Within optB86b-vdW, Pt2Al3 (P-3m1) (-1.6% isotropic strain within the (0001) plane) is found to have a cell volume per atom of 15.8 A^3/atom. Measurements on HfO2 (Fm-3m) find a volume of 11.15 Å³/atom (diffraction). Within PET-MAD-S 1.6 (machine-learned potential), cubic hafnium dioxide (Fm-3m) is found to have a cell volume per atom of 10.8 A^3/atom. Within optB88-vdW, ordered Hf0.75Ti0.25N (R-3m) (+2% isotropic strain within the (0001) plane) is found to have a cell volume per atom of 11.6 A^3/atom. Within PBE, ordered Ge0.75Sn0.25 (R3m) is found to have a cell volume per atom of 27.0 A^3/atom.